## GeSbSe₃ (R-3, No. 148)
PET-OMat-S+D3(BJ) (machine-learned potential) results
remark: without LO-TO splitting
highest zone-center phonon: 306 cm⁻¹

## MgSc2InN (P4/mmm)
GGA-PBEsol results
volume: 16.9 Å³ per atom

## Ta₃W₂Zr (P4/mmm, No. 123), +3% uniaxial strain along [001]
PET-OMAD-S (machine-learned potential) results
energy relative to the unstrained cell: 7.907 meV/atom
uniaxial stress, positive in tension: 4.813 GPa

## Al₂Ga₂SrY (Imm2, No. 44)
r2SCAN+D3(BJ) results
formation energy: -0.48 eV per atom

## Cu2SbTe (Amm2)
r²SCAN results
density of states within about 0.2 eV of the Fermi level: 0.380 states/eV per atom
mean Fermi velocity: 7.886 10⁵ m/s
Drude plasma energy (mean over directions): 6.137 eV
resistivity times mean free path, ρλ (mean over directions): 12.43 10⁻¹⁶ Ω m²

## La3FeNiAu2 (Cm)
AM05 results
remark: not the ground state
density of states within about 0.4 eV of the Fermi level: 0.939 states/eV per atom
spin polarisation near the Fermi level: -26.16 %
largest spin moment on one atom: 1.925 μB

## B11 AgTi
GGA-PBEsol results
remark: doubtful
mean Fermi velocity: 3.969 10⁵ m/s

## Au₂Ge₂Y (I4/mmm, No. 139), at 9 GPa
PET-OMat-S (machine-learned potential) results
remark: without LO-TO splitting
highest zone-center phonon: 319 cm⁻¹

## Rh2AgZn3 (P4/mmm)
SevenNet-l3i5 (machine-learned potential) results
shear modulus (Hill average): 24.48 GPa
Young's modulus (Hill average): 69.26 GPa
elastic constant C11: 138.8 GPa
elastic constant C12: 132.8 GPa
elastic constant C13: 128.2 GPa
elastic constant C33: 168.0 GPa

## SnGeTe3 (P-31m)
rVV10 results
calculated band gap: 0.00 eV

## Ba₂F₂OSe₂V₂ (I4/mmm, No. 139), +0.75% uniaxial strain along [100]
r²SCAN results
remark: not the ground state
calculated band gap: 0.37 eV

## AlAsO4 (I41md)
GGA-PBEsol results
remark: doubtful: two programs disagree under PBEsol
calculated smallest direct gap: 0.680 eV

## AuHfNbTi (P4mm, No. 99)
GGA-PBEsol results
elastic Debye temperature: 247.9 K

## Ni₂SbSn (P-6m2, No. 187)
r²SCAN results
density of states within about 0.2 eV of the Fermi level: 0.474 states/eV per atom
mean Fermi velocity: 6.796 10⁵ m/s
Drude plasma energy (mean over directions): 6.340 eV
Drude plasma energy (in the basal plane): 6.965 eV
Drude plasma energy (along c): 4.851 eV
resistivity times mean free path, ρλ (mean over directions): 9.707 10⁻¹⁶ Ω m²

## Cd₂MgS₃ (Immm, No. 71), +4.5% shear strain between [010] and [001]
GGA-PBEsol results
energy relative to the unstrained cell: 4.581 meV/atom
shear stress: 1.708 GPa

## NiSi (Pmmn, No. 59), +1.5% shear strain between [010] and [100]
r²SCAN results
remark: without LO-TO splitting
highest zone-center phonon: 422 cm⁻¹
observed: NiSi (Pnma): highest zone-centre phonon = 398 cm⁻¹ (film, Raman scattering at room temperature)

## MgCd3Hg2S6 (P3m1), +1.6% uniaxial strain along [11-20]
B3LYP results
calculated smallest direct gap: 1.464 eV
energy relative to the unstrained cell: 1.115 meV/atom
uniaxial stress, positive in tension: 0.842 GPa

## Al₂GaNi₂V (I4/mmm, No. 139)
PET-OMat-S (machine-learned potential) results
formation energy: -0.45 eV per atom

## Mg₆O₈Ti (Fm-3m, No. 225), -0.75% uniaxial strain along [001]
HSE results
lowest optical phonon at the zone centre (negative if imaginary): 191.2 cm⁻¹

## Ba₄CaSb₄Sc₃ (I-42m, No. 121)
PET-OMat-S (machine-learned potential) results
volume: 34.6 Å³ per atom

## BeCdSe₂ (Pmc2₁, No. 26)
DFT-LDA results
hole mass (harmonic mean over directions): 0.339 m_e

## ZrAgGa2 (P4/mmm), +3% biaxial strain in the (001) plane, other dimensions held
DFT-LDA results
density of states within about 0.2 eV of the Fermi level: 0.359 states/eV per atom
mean Fermi velocity: 6.270 10⁵ m/s
energy relative to the unstrained cell: 23.51 meV/atom
mean in-plane stress, positive in tension: 7.177 GPa

## FrScTe₂ (P6₃/mmc, No. 194)
HSE results
lowest optical phonon at the zone centre (negative if imaginary): 29.67 cm⁻¹

## Cu₂GeMgTe₄ (I-42m, No. 121), at 6 GPa
r²SCAN results
volume: 25.8 Å³ per atom

## GeLiRuTa (F-43m, No. 216)
GGA-PBEsol results
hole mass (harmonic mean over directions): 0.594 m_e
shear modulus (Hill average): 86.75 GPa
Young's modulus (Hill average): 226.0 GPa
elastic constant C11: 257.1 GPa
elastic constant C12: 157.6 GPa

## Al₂AsIn₂Sb₃ (P3m1, No. 156)
optB88-vdW results
volume: 31.8 Å³ per atom

## Al₆Ti₂Y (P6/mmm, No. 191)
GGA-PBEsol results
lowest optical phonon at the zone centre (negative if imaginary): 122.2 cm⁻¹

## BaHfAs2O8 (P-3)
HSE results
lattice constant a: 5.371 Å
density: 5.151 g/cm³
mean distance to the nearest neighbour: 1.819 Å

## WRu5 (P-62m)
WC results
volume: 13.8 Å³ per atom

## Ag₂Au₃Ba (P6/mmm, No. 191)
TM results
formation energy: -0.28 eV per atom

## GaAl2BAs4 (R3m)
r²SCAN results
lowest optical phonon at the zone centre (negative if imaginary): 59.07 cm⁻¹

## BaGa₂S₂Te₂ (Cccm, No. 66)
GGA-PBEsol results
volume: 30.2 Å³ per atom